First-principles data

- Au3Sb2 (P-3m1), (10-11) surface, 9.5 Å film: DFT-r2SCAN WF 4.40 eV
- antiperovskite Ba3SnO (Pm-3m, cubic): DFT-r2SCAN G_H 27.42 GPa, isotropic Young's modulus in the Voigt–Reuss–Hill (VRH) scheme 67.16 GPa, c11 75.27 GPa, c12 23.39 GPa, c44 28.45 GPa, Poisson's ratio (Hill) 0.225
- Ba4Pb2Bi5 (P2/m, monoclinic): DFT (LDA) mean density of states in a window of roughly ±0.4 eV centred on E_F 0.476 states/eV per atom
- BaPb5HfO8 (Immm, orthorhombic): WC (remark: doubtful: it includes the strain energy of another functional's geometry) energy relative to the composition-weighted average of Ba6HfO8 and Pb6HfO8 in their Fm-3m forms -10.21 meV per atom
- TiNiCuAl, (110) surface slab, about 8 Å thick, with cobalt in place of the outermost aluminum: DFT-PBEsol mean density of states in a window of roughly ±0.2 eV centred on E_F 0.844 states/eV per atom, spin polarization P close to the Fermi level -12.37 %, max. atomic spin moment m_s 0.486 μ_B
- Nb3TeCl7 (P-3m1), sheet, 1 layer: HSE06+BSE E_B of the lowest-lying direct exciton 1.245 eV, lowest optically allowed excitonic transition energy 0.864 eV
- La3Ag2NiGa3 (P-62m, hexagonal): DFT-PBEsol enthalpy of formation -0.48 eV/atom
- SrScIn, (100) surface slab, around 7 Å in thickness, indices relative to the ordered structure's axes, outermost In exchanged for Al: DFT (LDA) WF 3.35 eV
- TaAs2 (I4/mmm), (110) surface, 9.6 Å film: DFT-HSE06 mean density of states in a window of roughly ±0.2 eV centred on E_F 0.260 states/eV per atom
- ordered Sc2As0.5Sb0.5Bi (P2/m, monoclinic), S dopant on a Sb site, sublattice concentration 1/4: BEEF-vdW (remark: doubtful: it includes the strain energy of another functional's geometry) energy of substitution -1.82 eV
- Sr2OsH6 (Fm-3m, cubic), neutral Sr-site vacancy, 72-atom supercell, referenced to the pure elements: r²SCAN+D3(BJ) E_f 6.37 eV
- Zr3PdZn2 (P4/mmm, tetragonal), (101)-oriented surface, 12.5 Å thick: HISS (remark: doubtful: it includes the strain energy of another functional's geometry) γ_surf 1.83 J/m²
- MgAgCl3 (R-3): DFT-r2SCAN unit-cell edge length a 6.522 Å, unit-cell edge length c 18.18 Å
- Ba2ZrTiO6 (P4mm), Nb substituting for Zr, 1 in 4: DD-PBE0 (remark: doubtful: the k-mesh, or the interpolation on it, may be too coarse) calculated widest band gap in the vicinity of the Fermi level 3.649 eV [expt.: undoped Ba2ZrTiO6 (alloy, Pm-3m): band gap 3.3 eV (diffuse reflectance)]
- Zn2GeO4 (R-3, rhombohedral), Sb dopant on a Ge site, sublattice concentration 1/6: DFT-PBEsol energy of substitution 2.51 eV
- Ca3FeN3 (P63/m, hexagonal): DFT-r2SCAN unit-cell edge length a 7.167 Å, unit-cell edge length c 4.962 Å